Calculated properties

PbSnO3 (Cmcm) by N12 => cell volume per atom 14.0 Å³ per atom [experimental value: PbSnO3 (Fd-3m): volume = 15.39 Å³/atom (diffraction)]
Ba8SbAs3 (Amm2) by SevenNet-l3i5 (machine-learned potential) => cell volume per atom 40.7 Å³ per atom
ordered Cd0.5Mg0.5S0.5Te0.5 (Pmm2) by HSE06 hybrid DFT => cell volume per atom 28.9 Å³ per atom
pyrite-type MgO2, (001) in-plane biaxial strain of -4.5% by SevenNet-0 (machine-learned potential) => cell volume per atom 9.3 Å³ per atom